Computed values

Mg2ZnN2 (I4/mmm, #139)
functional: LDA
volume: 11.6 A^3/atom

zinc-blende BeS (F-43m)
functional: MACE-MPA-0 (machine-learned potential)
volume: 14.4 A^3/atom

ordered Ba0.8Ca0.2S (I4/mmm, #139)
functional: PBEsol
volume: 30.1 A^3/atom

AgCu2SbSe4 (I-42m)
functional: r2SCAN
volume: 24.2 A^3/atom

L12 TiPd3, +1.5% biaxial strain in the (111) plane
functional: HISS
volume: 14.9 A^3/atom
experiment: unstrained TiPd3 (Pm-3m): volume = 13.94 Å³/atom (diffraction)

SrGa4O7 (C2/c, #15), +0.8% uniaxial strain along [001]
functional: r2SCAN+D4
volume: 14.1 A^3/atom
experiment: unstrained SrGa4O7 (C2/c): volume = 14.11 Å³/atom (diffraction)

zinc orthosilicate (I-42m, #121), +1% uniaxial strain along [001]
functional: MACE-MPA-0 (machine-learned potential)
volume: 12.9 A^3/atom
experiment: unstrained Zn2SiO4 (R-3): volume = 12.42 Å³/atom (diffraction)

CsKMnF2Cl4 (I-4m2, #119)
functional: r2SCAN+rVV10
volume: 24.5 A^3/atom

CsLi2SeCl (I4mm, #107)
functional: LAK
volume: 26.0 A^3/atom

Be3ZnSe4 (P-43m)
functional: HSE06
volume: 18.5 A^3/atom

NbNiCu (I4mm)
functional: HSE06
volume: 13.3 A^3/atom

Sc2GeS4 (R-3m, #166)
functional: PET-OMat-S+D3(BJ) (machine-learned potential)
volume: 22.2 A^3/atom

RbTlIn2Cl4 (P2/m, #10), +2.4% biaxial strain in the (010) plane
functional: PBEsol
volume: 32.8 A^3/atom

RuN2 (Pnnm), +3% uniaxial strain along [001]
functional: PBEsol
volume: 8.9 A^3/atom

K3Y2LuTe6 (C2/m, #12)
functional: PBEsol
volume: 33.9 A^3/atom

Li3Ti3Ir3SnSi2 (Imm2, #44)
functional: r2SCAN+D3(BJ)-ATM+SOC
volume: 13.8 A^3/atom

WCoAl5 (P4/mmm, #123)
functional: optB86b-vdW
volume: 14.9 A^3/atom

ordered PbSbO2I0.5Br0.5 (Pm, #6)
functional: r2SCAN+rVV10
volume: 23.1 A^3/atom

ordered In0.5Al0.5Se (C2/m, #12)
functional: HSE06
volume: 29.7 A^3/atom

Rh3Ag (Cmmm)
functional: PBEsol
volume: 14.2 A^3/atom

PbSi7C8 (R3m, #160)
functional: PBEsol
volume: 11.2 A^3/atom

MgTl2SiSe4 (I-42m)
functional: PBEsol
volume: 25.6 A^3/atom

BaZnLa2O5 (Immm, #71)
functional: r2SCAN
volume: 15.7 A^3/atom
experiment: BaZnLa2O5 (I4/mcm): volume = 15.38 Å³/atom (diffraction)

LiZn2AlSe4 (I-42m)
functional: r2SCAN
volume: 22.8 A^3/atom

Mg3Sc4Zr (P4/mmm, #123)
functional: PBEsol
volume: 22.8 A^3/atom

B3P2Sb (P3m1, #156)
functional: HSE06
volume: 13.6 A^3/atom

W5Pb (Cmmm, #65)
functional: r2SCAN
volume: 16.9 A^3/atom

L10 NbIr, -1.6% biaxial strain in the (110) plane
functional: N12
volume: 15.5 A^3/atom
experiment: unstrained NbIr (P4/mmm): volume = 15.66 Å³/atom (diffraction)

LiSrCuCl6 (P312)
functional: PBEsol
volume: 23.3 A^3/atom

PbCd2Se3 (Imm2)
functional: r2SCAN
volume: 32.1 A^3/atom

Fr2CuAgO4 (Amm2, #38)
functional: PBEsol
volume: 23.6 A^3/atom

Nb2TaMo3 (Cmm2, #35)
functional: PET-OMAD-S (machine-learned potential)
volume: 16.4 A^3/atom